DFT results

Within DD-PBE0, hexagonal boron nitride [P-6m2] is found to have a calculated band gap of 6.3 eV. As measured, BN (P-6m2) has an optical gap of 6.04 eV (deep-UV cryogenic micro-photoluminescence of the exciton).
Within MGGAC, a 2D form of hexagonal Ta3TeI7 [P6_3mc] (layer count 1) is found to have a calculated band gap of 0.9 eV.
Within HSEsol, Bi2Sb4SeTe8 [Cm] is found to have a calculated band gap of 0.6 eV.
A sheet of AsP5 [Cm] (1 layer) was studied in rev-vdW-DF2, where its calculated band gap equals 0.8 eV.
Within HSE12s+SOC, the (110) surface of Ti2RuAu [P4/mmm] (10.7 Å film) is found to have a calculated band gap of 0.0 eV.
Within r2SCAN, a 2D form of monoclinic tantalum tin sulfide (TaSn3S8) [C2/m] (2 ML) is found to have a calculated band gap of 0.0 eV.
A thin film exposing the (010) face of calcium oxide (CaO3) (≈9 Å thick, O → S substitution at the outermost O sites) was studied in r2SCAN, where its calculated band gap equals 2.4 eV.
The (10-10) surface plane of hexagonal Zr-V-Ga compound Zr6VGa2 [P-62m] (slab thickness = 19.6 Å) was studied in HSE06, where its calculated band gap equals 0.0 eV.